Calculated properties

Mo2CGe (P63/mmc), on the lattice of Ti2CGe; PBEsol; resistivity from phonons at 300 K (in the basal plane) 23.25 μΩ cm; resistivity from phonons at 300 K (along c) 40.11 μΩ cm; electron-phonon coupling constant λ 0.739; electrons' mean free path at 300 K 3.496 nm
WTiC2 (P-6m2, No. 187), lattice parameters set to WMoC2 values; PBEsol; resistivity from phonons at 300 K (in the basal plane) 54.34 μΩ cm; resistivity from phonons at 300 K (along c) 84.35 μΩ cm; electron-phonon coupling constant λ 0.989; electrons' mean free path at 300 K 1.801 nm
AuCu (P4/mmm), on the lattice of NiCu; r2SCAN; resistivity from phonons at 300 K (in the basal plane) 1.359 μΩ cm; resistivity from phonons at 300 K (along c) 1.127 μΩ cm; electron-phonon coupling constant λ 0.097; electrons' mean free path at 300 K 66.81 nm [expt.: unstrained AuCu (Fm-3m): resistivity 14 μΩ cm (atomically disordered)]
γ-TiAl (P4/mmm, No. 123); r2SCAN; resistivity from phonons at 300 K (in the basal plane) 14.53 μΩ cm; resistivity from phonons at 300 K (along c) 26.59 μΩ cm; electron-phonon coupling constant λ 0.384; electrons' mean free path at 300 K 6.106 nm [expt.: TiAl (phase not stated): resistivity 48.5 μΩ cm (fused sample)]
WNb2 (P-3m1, No. 164), lattice parameters set to WMo2 values; PBEsol; resistivity from phonons at 300 K (in the basal plane) 6.040 μΩ cm; resistivity from phonons at 300 K (along c) 6.034 μΩ cm; electron-phonon coupling constant λ 0.496; electrons' mean free path at 300 K 10.27 nm
AlB2-type HfB2, uniaxial strain ε = -0.8% along [0001]; PBEsol; resistivity from phonons at 300 K (in the basal plane) 4.318 μΩ cm; resistivity from phonons at 300 K (along c) 5.369 μΩ cm; electron-phonon coupling constant λ 0.120; electrons' mean free path at 300 K 50.20 nm [expt.: unstrained HfB2 (P6/mmm): resistivity 10 μΩ cm]
CsCl-type YZn, uniaxial strain ε = +3% along [001]; PBEsol; resistivity from phonons at 300 K (in the basal plane) 73.38 μΩ cm; resistivity from phonons at 300 K (along c) 50.90 μΩ cm; electron-phonon coupling constant λ 0.747; electrons' mean free path at 300 K 2.038 nm; lowest optical phonon at the zone centre (negative if imaginary) 144.7 cm⁻¹ [expt.: unstrained YZn (β' (ordered beta-brass type), Pm-3m): resistivity 30 μΩ cm (single crystal, 298 K, approximate value)]
NbW2 (P-3m1); PBEsol; resistivity from phonons at 300 K (in the basal plane) 3.590 μΩ cm; resistivity from phonons at 300 K (along c) 3.733 μΩ cm; electron-phonon coupling constant λ 0.204; electrons' mean free path at 300 K 23.22 nm
MoCu (P4/mmm, No. 123); PBEsol (remark: doubtful); resistivity from phonons at 300 K (in the basal plane) 7.858 μΩ cm; resistivity from phonons at 300 K (along c) 24.93 μΩ cm; electron-phonon coupling constant λ 0.518; electrons' mean free path at 300 K 6.179 nm
AlB2-type ScB2 (P6/mmm, No. 191); r2SCAN; resistivity from phonons at 300 K (in the basal plane) 8.464 μΩ cm; resistivity from phonons at 300 K (along c) 9.411 μΩ cm; electron-phonon coupling constant λ 0.319; electrons' mean free path at 300 K 13.44 nm [expt.: resistivity 55 μΩ cm (293 K, approximate, read from a figure), resistivity 15 μΩ cm (295 K)]
WVC (I-4m2); PBEsol; resistivity from phonons at 300 K (in the basal plane) 32.67 μΩ cm; resistivity from phonons at 300 K (along c) 117.9 μΩ cm; electron-phonon coupling constant λ 0.575; electrons' mean free path at 300 K 2.867 nm; lowest optical phonon at the zone centre (negative if imaginary) 125.0 cm⁻¹
Ru3Ir (P-6m2, No. 187); PBEsol; resistivity from phonons at 300 K (in the basal plane) 7.079 μΩ cm; resistivity from phonons at 300 K (along c) 8.134 μΩ cm; electron-phonon coupling constant λ 0.403; electrons' mean free path at 300 K 7.791 nm
Hf2Au (I4/mmm, No. 139), biaxially strained by +0.8% in the (001) plane; PBEsol; resistivity from phonons at 300 K (in the basal plane) 29.81 μΩ cm; resistivity from phonons at 300 K (along c) 31.79 μΩ cm; electron-phonon coupling constant λ 0.345; electrons' mean free path at 300 K 7.644 nm
V (Im-3m), +1% biaxial strain in the (001) plane, other dimensions held; PBEsol; resistivity from phonons at 300 K (in the basal plane) 25.78 μΩ cm; resistivity from phonons at 300 K (along c) 25.46 μΩ cm; electrons' mean free path at 300 K 1.531 nm [expt.: unstrained V (Im-3m): resistivity 19.9 μΩ cm (293 K), resistivity 20 μΩ cm (293 K)]
body-centered tetragonal In; PBEsol; resistivity from phonons at 300 K (in the basal plane) 7.559 μΩ cm; resistivity from phonons at 300 K (along c) 8.080 μΩ cm; electron-phonon coupling constant λ 0.926; electrons' mean free path at 300 K 9.432 nm [expt.: resistivity 8.33 μΩ cm (in the basal plane, 298 K), resistivity 8 μΩ cm (tetragonal, single crystal, along c, 298 K), electron–phonon coupling constant 0.834 (fct, tunnelling spectroscopy)]
fluorite-type LaH2 (Fm-3m, No. 225), biaxially strained by -1.5% in the (001) plane; r2SCAN; resistivity from phonons at 300 K (in the basal plane) 20.35 μΩ cm; resistivity from phonons at 300 K (along c) 22.39 μΩ cm; electron-phonon coupling constant λ 0.257; electrons' mean free path at 300 K 8.289 nm [expt.: unstrained LaH2 (Fm-3m): resistivity 30 μΩ cm (295 K)]
shandite-type Ni3Sn2S2 (R-3m, No. 166), at p = 5 GPa; PBEsol; resistivity from phonons at 300 K (in the basal plane) 27.20 μΩ cm; resistivity from phonons at 300 K (along c) 60.34 μΩ cm; electron-phonon coupling constant λ 0.361; electrons' mean free path at 300 K 6.516 nm [expt.: Ni3Sn2S2 (R-3m) at ambient pressure: resistivity 40 μΩ cm (polycrystal, 98% dense, 300 K, Linseis LSR3-800)]
CsCl-type RhAl, uniaxial strain ε = -0.5% along [111]; PBEsol; resistivity from phonons at 300 K (in the basal plane) 4.331 μΩ cm; resistivity from phonons at 300 K (along c) 4.294 μΩ cm; electron-phonon coupling constant λ 0.116; electrons' mean free path at 300 K 56.34 nm
Zr2CN (P4/nmm, No. 129), superlattice with a 2 + 2 repeat; PBEsol; resistivity from phonons at 300 K (in the basal plane) 10.79 μΩ cm; resistivity from phonons at 300 K (along c) 26.97 μΩ cm; electron-phonon coupling constant λ 0.362; electrons' mean free path at 300 K 11.44 nm
RhPtNiAl3 (P4mm, No. 99); PBEsol (remark: doubtful); resistivity from phonons at 300 K (in the basal plane) 13.61 μΩ cm; resistivity from phonons at 300 K (along c) 13.37 μΩ cm; electron-phonon coupling constant λ 0.449; electrons' mean free path at 300 K 15.37 nm
AlB2-type MgB2 (P6/mmm), +1.6% uniaxial strain along [0001]; PBEsol (remark: doubtful); resistivity from phonons at 300 K (in the basal plane) 6.330 μΩ cm; resistivity from phonons at 300 K (along c) 6.300 μΩ cm; electron-phonon coupling constant λ 0.612 [expt.: unstrained MgB2 (AlB2 type, P6/mmm): resistivity 10 μΩ cm (300 K, clean sample); unstrained MgB2 (P6/mmm): resistivity 16 μΩ cm (single crystal, 270 K, approximate), electron–phonon coupling constant 0.89 (polycrystal, 87.7% dense, by McMillan's formula, McMillan formula with Tc = 39 K)]
WMo2 (P-3m1); r2SCAN; resistivity from phonons at 300 K (in the basal plane) 5.640 μΩ cm; resistivity from phonons at 300 K (along c) 5.361 μΩ cm; electron-phonon coupling constant λ 0.355; electrons' mean free path at 300 K 14.47 nm
Ti2CN (R-3m, No. 166); PBEsol; resistivity from phonons at 300 K (in the basal plane) 11.92 μΩ cm; resistivity from phonons at 300 K (along c) 12.21 μΩ cm; electron-phonon coupling constant λ 0.435; electrons' mean free path at 300 K 7.508 nm
ordered Mo0.5W0.5C (P-3m1, No. 164); r2SCAN; resistivity from phonons at 300 K (in the basal plane) 29.63 μΩ cm; resistivity from phonons at 300 K (along c) 29.10 μΩ cm; electron-phonon coupling constant λ 0.505; electrons' mean free path at 300 K 5.477 nm